Within HSE06, Mg2EuAs2 (No. 164) is found to have a net magnetization of 1.40 μB per atom.

Within HSEsol, rhombohedral ordered ZnS$_{0.75}$Se$_{0.125}$Te$_{0.125}$ (R3m) is found to have a calculated band gap of 0.99 eV.

monoclinic NbOIBr$_{2}$ (C2) was studied in rVV10, where its V/N equals 28.1 Å^3/atom.

Within PBEsol, trigonal LiHgBiF$_{6}$ (P3) (-0.5% uniaxial strain parallel to [0001]) is found to have a lowest zone-centre optic mode frequency (negative when imaginary) of 58.91 cm^-1, a relative permittivity ε$_{r}$ (electronic contribution, averaged over directions) of 3.478, a long-wavelength refractive index n$_{∞}$ averaged over polarisation directions of 1.865 and a signed birefringence (n$_{ε}$ − n$_{ω}$) of 0.047.

monoclinic Sr$_{3}$Mg$_{2}$CoO$_{6}$ (C2) was studied in HSE06, where its highest spin moment of any atom equals 2.529 μB and its energy relative to the composition-weighted average of SrMgO$_{2}$ and SrCoO$_{2}$ in their P3121 forms equals -3.573 meV atom⁻¹.

In experiments on unstrained Se (P3221), the smallest direct gap is 1.95 eV (at an unstated temperature). gray Se ((10$\bar{1}$0) biaxial strain, ε = -1%) was studied in rev-vdW-DF2, where its calculated direct band gap equals 0.596 eV.

triclinic NaAgIn$_{2}$Se$_{3}$Te (P1) was studied in r2SCAN, where its conduction-band effective mass equals 0.14 m0.

Within PBEsol, HfTiSi2S8 (I-4m2) (-0.75% uniaxial strain along [100]) (remark: without LO-TO splitting) is found to have a highest phonon wavenumber at q = 0 (without LO–TO splitting) of 600 cm^-1.